crystal	space group	system	theory	remark	result	experiment
CrSnO4	Cmmm	-	PBEsol+DMFT	-	maximum long-time d-shell magnetic moment in the paramagnetic phase 2.006 μB; largest instantaneous d-shell moment m_inst 2.348 μB	-
YPdZnGe2	I-4m2	-	BEEF-vdW	-	mean atomic volume 19 Å3/atom	-
BeIn2SnAs2P2	C2	P = 1 GPa	r²SCAN	-	lowest optical phonon frequency at Γ (imaginary shown as negative) 73.47 cm⁻¹	-
Zn3Se2Te	Imm2	+3% biaxial strain in the (001) plane, other dimensions held	r²SCAN	-	lowest optical phonon frequency at Γ (imaginary shown as negative) 64.48 cm⁻¹; direction-averaged optical dielectric constant 7.063; orientationally averaged refractive index in the long-wavelength limit 2.658	-
MoNi5	Cmmm	at 2 GPa	r²SCAN	-	mean atomic volume 11 Å3/atom	-
TiO2	I4/mmm	-	GW (G0W0 from r2SCAN)	-	calculated direct gap Eg,dir 5.829 eV	TiO2 (anatase, I41/amd): smallest direct gap = 3.5 eV
CdSn3Se4	P4/mmm	-	HSE	-	ΔEf -0.4 eV per atom	-
Ga4SbAs3	Cm	-	HSE	-	formation energy referenced to the P63mc phases of GaAs and GaSb 28.35 meV atom⁻¹	-
Ag2Al2SSe3	C2	under uniaxial strain of +1.2% in the [100] direction	LDA	-	calculated direct gap Eg,dir 1.231 eV	-
Cr4Ni	Fmmm	-	MACE-MPA-0 (machine-learned potential)	-	mean atomic volume 12 Å3/atom	-
ordered Sr0.5Ca0.5S	P4/mmm	(001) biaxial strain, ε = +3%	GGA-PBEsol	-	E(ε) − E(0) 16.85 meV atom⁻¹; ⟨σ∥⟩ (tension positive) 3.575 GPa	-
Sc2Ru3Ga	Cmmm	-	OFR2	-	ΔEf -0.5 eV per atom	-
CuBTeSe	Cc	-	SevenNet-l3i5 (machine-learned potential)	-	bulk modulus K 60 GPa	-
ZnIn2SnP4	I-42m	-	r²SCAN	-	reciprocal of the direction-averaged inverse hole effective mass 0.184 m_e	-
Ba2AlBiO6	Fm-3m	-	mBJ	-	electron band mass 0.18 m_e	-
TaAu2	P6/mmm	-	HSE	-	stiffness matrix element C13 102.5 GPa; stiffness matrix element C33 440.3 GPa; stiffness matrix element C44 37.96 GPa; Poisson's ratio (Hill) 0.348; longitudinal wave velocity of the polycrystalline aggregate 4.010 km/s; transverse elastic wave velocity in the polycrystal 1.936 km/s	-
MgCO3	P321	-1% uniaxial strain along [0001]	r²SCAN	-	mean atomic volume 9 Å3/atom	unstrained MgCO3 (R-3c): volume = 9.32 Å³/atom (diffraction)
Y6Zn4AlGa	C2/m	-	SevenNet-0 (machine-learned potential)	-	mean atomic volume 23 Å3/atom	-
CsBeAs	P63/mmc	-	WC	-	ΔEf -0.3 eV per atom	-
Nb2Pd	Fmmm	(100) biaxial strain, ε = +0.5%	PET-MAD-S 1.6 (machine-learned potential)	-	mean atomic volume 17 Å3/atom	-
ordered TiZn0.75Hg0.25	I4/mmm	-	GGA-PBEsol	-	stiffness matrix element C13 106.6 GPa; stiffness matrix element C33 170.2 GPa; stiffness matrix element C44 104.0 GPa; highest spin magnetic moment among all atomic sites 0.258 μB; Poisson's ratio (Hill) 0.348	-
TaTiHfNb3Si4	Pm	-	PET-OMat-S (machine-learned potential)	-	mean atomic volume 16 Å3/atom	-
CaTlI3	P21/m	-	rVV10	-	ΔEf -1.5 eV per atom	-
Mg9InGa2	P4/mmm	-	HSE	-	DOS within ~0.4 eV of EF 0.332 states/eV per atom	-
In4GaP4As	I-4m2	P = 0.5 GPa	r²SCAN	without LO-TO splitting	maximum zone-center phonon frequency (no LO-TO splitting) 343 cm⁻¹	-
MgMnNi4Au2N2	I4/mmm	-	GGA-PBEsol	not the ground state	mean atomic volume 11 Å3/atom	-
NbCoSi	F-43m	-	SevenNet-0 (machine-learned potential)	-	mean atomic volume 15 Å3/atom	-
Sc2C	P-3m1	-	revTPSS	doubtful: it includes the strain energy of another functional's geometry	ΔEf -0.5 eV per atom	-
ordered Sn0.125Si0.875	I-42m	P = 2 GPa	GGA-PBEsol	-	lowest optical phonon frequency at Γ (imaginary shown as negative) 95.61 cm⁻¹; average lattice thermal conductivity at room temperature 33.13 W/(m·K); κL perpendicular to c at room temperature 35.18 W/(m·K); κL along the c axis at room temperature 29.04 W/(m·K); κl,avg (300 K, no isotope scattering) 35.51 W/(m·K)	-
CuAgHgSnSe2Te2	C2	(010) biaxial strain, ε = +0.8%	MVS	-	calculated direct gap Eg,dir 0.382 eV	-
Hg2SiS4	I-42m	-	RPA@r2SCAN	-	ΔEf -0.5 eV per atom	-
ZrSe	P63/mmc	-	PET-OMat-S (machine-learned potential)	-	mean atomic volume 20 Å3/atom	-